PET-OMATPES (a learned potential that was trained on r2SCAN), at its own relaxed structure and not DFT's gives monoclinic Na2O7Ti3 (space group No. 11) a formation energy of -2.99 eV per atom. Experimentally, it has a formation enthalpy of -3481.9 kJ/mol (monoclinic, 298 K).
BEEF-vdW gives orthorhombic Br2Pb a formation energy of -0.98 eV per atom. Experimentally, Br2Pb (Pnma) has a formation enthalpy of -66 kcal/mol, or -0.954 eV/atom (298 K).
BEEF-vdW, with its ensemble's spread predicts that corundum-type O3Rh2 has a formation energy of -0.66 eV per atom. In experiments on O3Rh2 (phase not stated), the formation enthalpy is -91.5 kcal/mol (298 K).
LDA predicts that CsCl-type ClH4N (space group No. 215) has a formation energy of -0.85 eV per atom. When ClH4N (solid, Pm-3m) is measured, the formation enthalpy is -315.3 kJ/mol (298 K).
PET-OMATPES (a learned potential that was trained on r2SCAN), at its own relaxed structure and not DFT's gives C14 Laves phase Fe2Nb (space group No. 194) a formation energy of 0.01 eV per atom. Experimentally, Fe2Nb (P63/mmc) has a formation enthalpy of -14.7 kcal/mol (298 K).
PBE gives La3CuGeSe7 (space group P63) a formation energy of -1.42 eV per atom.
PBEsol predicts that Cu2NiSn (space group Fm-3m) has a formation energy of 0.02 eV per atom. Experimentally, Cu2NiSn (alloy, Fm-3m) has a formation enthalpy of -56.39 kJ/mol (298 K, tin solution drop calorimetry).
revTPSS predicts that CrB-type SiY (space group No. 63) has a formation energy of -0.98 eV per atom. In the lab, it shows a formation enthalpy of -135 kJ/mol (298 K).
optB86b-vdW gives Tl3AsSe3 (space group R3m) a formation energy of -0.30 eV per atom.
LAK gives inverse Heusler Fe2CoSi (space group F-43m) a formation energy of -0.14 eV per atom.
SCAN predicts that orthorhombic Cs2Ge3Se8Zn (space group No. 19) has a formation energy of -0.73 eV per atom.
rVV10 gives rock-salt YS (space group Fm-3m) a formation energy of -2.07 eV per atom.